{"formula": "open-framework Si (Si24)", "sg": "Cmcm", "xc": "PBE", "volume [Å³/atom]": 22.1, "observed": "Si (Fd-3m): volume 20.02 Å³/atom (300 K, diffraction)"}
{"formula": "CsRb6Na5O12", "sg": "Pmm2, #25", "xc": "r²SCAN", "volume [Å³/atom]": 18.8}
{"formula": "Pb5S2Se3", "sg": "I4/mmm, #139", "xc": "MACE-MPA-0 (machine-learned potential)", "volume [Å³/atom]": 29.1}
{"formula": "Cu", "sg": "Fm-3m", "xc": "r²SCAN", "volume [Å³/atom]": 11.4, "observed": "volume 11.81 Å³/atom (diffraction)"}